wurtzite boron monophosphide (space group P63mc), +1.5% biaxial strain in the (11-20) plane
functional: PET-OMAD-S (machine-learned potential)
volume: 11.9 Å³/atom
experiment: unstrained BP (F-43m): volume 11.77 Å³/atom (diffraction)

Mo3RhAl4 (space group Cmmm)
functional: PET-OMat-S (machine-learned potential)
volume: 15.0 Å³/atom

LiNbSO6 (space group R3)
functional: DFT (PBEsol)
volume: 9.5 Å³/atom

RhCuAg4 (space group Pmmm)
functional: SevenNet-0 (machine-learned potential)
compression modulus: 97 GPa

AuZrAsO5 (space group C2/c)
functional: AM05
remark: doubtful
hole effective mass (harmonic mean over directions): 1.425 m0

CaSn2Se3 (space group P-3m1)
functional: r2SCAN meta-GGA
electron band mass: 0.19 m0

Sc2SnSe (space group R-3m), on the lattice of Sc2GeSe
functional: DFT-LDA
mean density of states in a window of roughly ±0.2 eV centred on EF: 0.430 states/eV per atom
⟨vF⟩: 3.757 10⁵ m/s

K2SCl4I2 (space group I4/m)
functional: PET-OMAD-S (machine-learned potential)
volume: 29.4 Å³/atom

MgAu2SnSe3Te (space group Cm)
functional: LDA+U
volume: 26.9 Å³/atom

InBrCl2 (space group P1)
functional: DFT-LDA
remark: doubtful: it includes the strain energy of another functional's geometry
heat of formation: -1.24 eV per atom

MnWPt10 (space group C2/m)
functional: HSEsol
remark: not the ground state
theoretical band gap: 0.00 eV

o-trizirconium tetranitride
functional: r2SCAN meta-GGA
lowest zone-center optical phonon frequency (negative if imaginary): 60.86 cm⁻¹

Li3N (trilithium nitride) (space group Pm-3m), +3% uniaxial strain along [001], other dimensions held
functional: r²SCAN0
theoretical Eg^dir: 3.402 eV

Pb2CGe (space group P3m1)
functional: HSE06 hybrid DFT
theoretical band gap: 0.00 eV

Hg6S5Se (space group C2/m)
functional: mTASK
mean density of states in a window of roughly ±0.4 eV centred on EF: 0.360 states/eV per atom

TlHF2 (space group R-3m), +1% uniaxial strain along [0001], other dimensions held
functional: DD-r²SCANH
theoretical band gap: 6.93 eV

BaSrCa2Si2 (space group Pmn21)
functional: r2SCAN meta-GGA
lowest zone-center optical phonon frequency (negative if imaginary): 59.44 cm⁻¹

CsKLi2ZrS4 (space group P2)
functional: PET-OMAD-S (machine-learned potential)
heat of formation: -1.41 eV per atom

NaAg3HfS4 (space group P-43m), +3.38% shear strain between [001] and [110]
functional: DFT (PBEsol)
lowest zone-center optical phonon frequency (negative if imaginary): 42.14 cm⁻¹
ε∞ (isotropic average): 5.269
n∞ (orientational average): 2.296

HfZrTi2S8 (space group P3m1), -1% uniaxial strain along [11-20]
functional: MACE-MPA-0+D3(BJ) (machine-learned potential)
lowest zone-center optical phonon frequency (negative if imaginary): 18.48 cm⁻¹

ZrNiSb (space group P63mc), on the lattice of TiNiSb
functional: r2SCAN meta-GGA
avg. NN distance rNN: 2.559 angstrom
average distance from the Zr site to its 14 nearest neighbors: 2.987 angstrom

L10 PtPd
functional: r2SCAN meta-GGA
mean density of states in a window of roughly ±0.4 eV centred on EF: 1.172 states/eV per atom
highest phonon frequency at q = 0 for the cell used in the calculation: 205.6 cm⁻¹

NaLiSrSiO4 (space group I-4)
functional: HISS
electron band mass: 0.47 m0

Na3AlAsP (space group C2/m)
functional: r²SCAN+D3(BJ)-ATM
electron band mass: 0.48 m0

Sr4Ir4CdInSi2 (space group I4mm)
functional: HSE06 hybrid DFT
mean density of states in a window of roughly ±0.4 eV centred on EF: 0.327 states/eV per atom
highest phonon frequency at q = 0 for the cell used in the calculation: 394.9 cm⁻¹
ΔH_mix relative to Sr2Ir2InSi (P4mm) and Sr2Ir2CdSi (P4mm): 2.452 meV atom⁻¹

alpha-elemental bismuth, +1.6% biaxial strain in the (11-20) plane, other dimensions held
functional: PET-OMat-S (machine-learned potential)
remark: without LO-TO splitting
highest optical phonon frequency at Γ: 92 cm⁻¹
experiment: unstrained Bi (rhombohedral (A7), R-3m): highest zone-centre phonon 98 cm⁻¹ (Raman)

LaInSi2 (space group P-3m1)
functional: AM05
mean density of states in a window of roughly ±0.2 eV centred on EF: 0.304 states/eV per atom

NbRu4Mo (space group P-6m2)
functional: r²SCAN+rVV10
remark: doubtful: the average over energy may be far from the value at the Fermi level itself, and can even change the other way
mean density of states in a window of roughly ±0.2 eV centred on EF: 0.412 states/eV per atom

BaHgF4 (space group P4/mmm)
functional: SevenNet-0 (machine-learned potential)
lowest zone-center optical phonon frequency (negative if imaginary): -123.4 cm⁻¹

ZrSn2S3Se3 (space group P3m1), on the lattice of ZrPt2S3Se3
functional: M06-SX
theoretical band gap: 0.83 eV

Hf3ZrGeSi (space group C2)
functional: PET-MAD-S 1.6 (machine-learned potential)
heat of formation: -0.77 eV per atom

Ag2Al2S2TeSe (space group P1)
functional: DFT (PBEsol)
volume: 23.5 Å³/atom